| formula | space group | case | theory | remark | result | expt. |
|---|---|---|---|---|---|---|
| YSc₂GaN₄ | C2/m | - | PBEsol | - | calculated smallest direct gap 0.400 eV | - |
| Rb₂Cu₂Cl₃Br₃ | Cm | - | PBEsol | - | formation energy -1.1 eV/atom | - |
| marcasite-type FeSe2 | Pnnm | +3% uniaxial strain along [001], other dimensions held | PBE | doubtful; without LO-TO splitting | highest zone-center phonon frequency 294 cm-1 | - |
| zinc pyroarsenate (Zn₂As₂O₇) | C2/m | - | mBJ | - | calculated smallest direct gap 4.108 eV | - |
| SnGeBi₄Se₈ | - | ultrathin sheet, under an in-plane biaxial strain of +2% | r²SCAN | doubtful | work function 5.9 eV | - |
| TaSnS2 | P63/mmc | +1% biaxial strain in the (0001) plane | r²SCAN | - | volume 21 Å³/atom | unstrained TaSnS2 (P63/mmc): volume 20.49 Å³/atom (diffraction) |
| InAl4GaN6 | P3m1 | - | HSE06@PBE | - | calculated smallest direct gap 2.705 eV | - |
| CrGa2B2 | Imm2 | - | PET-OMat-S (machine-learned potential) | - | lowest optical phonon at the zone centre (negative if imaginary) 103.0 cm⁻¹ | - |